First-principles data

Calculations on Mn2CoNi (P4/mmm) with DFT-PBEsol yield a net magnetic moment of 2.16 μB per atom.
With DFT-PBE, we obtain for ErTlSeTe (R3m) a net magnetic moment of 0.69 μB per atom.
With WC, we obtain for a (110) slab of MnNi2 (around 8 angstroms thick, outermost nickel swapped out for iron) a net magnetic moment of 2.33 μB per atom.
Calculations on tetragonal LiErO2 with DFT-HSE06 yield a net magnetic moment of 0.75 μB per atom.
When FeCoMnNi (fcc, Fm-3m) is measured, the saturation moment per atom is 0.19 μB (as-cast, not at 0 K). Calculations on FeCoMnNi (P4mm) with DFT-PBEsol yield a net magnetic moment of 2.18 μB per atom.
With DFT-PBE, we obtain for PdNi(001) surface (Pmmn) (5.4 Å thick film) a net magnetic moment of 0.60 μB per atom.
With DFT-PBEsol, we obtain for CrFeNiCu(110) surface (P4mm) (3.4 Å thick film) a net magnetic moment of 0.82 μB per atom.
With DFT-PBE, we obtain for BaPbRuSnO6 (I-4) a net magnetic moment of 0.20 μB per atom.
With DFT-PBEsol, we obtain for V4GaS8(001) surface (F-43m) (9.6 Å thick film) a net magnetic moment of 0.23 μB per atom.
With DFT-PBEsol, we obtain for RhCo(11-20) surface (R-3m) (3.9 Å thick film) a net magnetic moment of 1.32 μB per atom.
Calculations on Fe5PtNi4(110) surface (Pmmm) (6.3 Å thick film) with DFT-r2SCAN yield a net magnetic moment of 1.82 μB per atom.
In the lab, Fe (Im-3m) shows a saturation moment per atom of 2.2 μB (bcc). With DFT-r2SCAN, we obtain for bcc iron a net magnetic moment of 2.59 μB per atom.
Calculations on a (001)-oriented surface of stranskiite (CuZn2As2O8) (18.8 Å thick film) with r2SCAN+D3(BJ) yield a net magnetic moment of 0.08 μB per atom.
Calculations on CoAl3(11-20) surface (R-3m) (5.6 Å thick film) with DFT-PBEsol yield a net magnetic moment of 0.21 μB per atom.
With DFT-PBEsol, we obtain for B2 GdCd a net magnetic moment of 3.79 μB per atom.
When MnRuAs (P-62m) is measured, the saturation moment per atom is 1.3 μB (Fe2P type). Calculations on MnRuAs (P-62m) with DFT-r2SCAN yield a net magnetic moment of 1.37 μB per atom.
When MnPt3 (Pm-3m) is measured, the saturation moment per atom is 1.03 μB (Cu3Au type, 77 K). Calculations on L12 MnPt3 (Pm-3m) with DFT-PBE yield a net magnetic moment of 1.06 μB per atom.
With DFT (LDA), we obtain for KNaMn2Fe2As4 (Cmm2) a net magnetic moment of 0.51 μB per atom.
Calculations on Co4Ni2PtCu5 (Pmm2) with DFT-r2SCAN yield a net magnetic moment of 0.74 μB per atom.
With DFT-PBEsol, we obtain for Eu2SeS (P4/mmm) a net magnetic moment of 3.46 μB per atom.
With DFT-PBE, we obtain for MnNiSeTe(11-20) surface (P3m1) (7.8 Å thick film) (remark: doubtful) a net magnetic moment of 0.78 μB per atom.
With SCAN, we obtain for BiSbScFeO6 (R3) a net magnetic moment of 0.50 μB per atom.
Calculations on La2CoNi7Zn2 (P-6m2) with SCAN yield a net magnetic moment of 0.18 μB per atom.
With DFT (LDA), we obtain for a (110) slab of CoTi (around 8 angstroms thick, outermost titanium swapped out for platinum) a net magnetic moment of 0.48 μB per atom.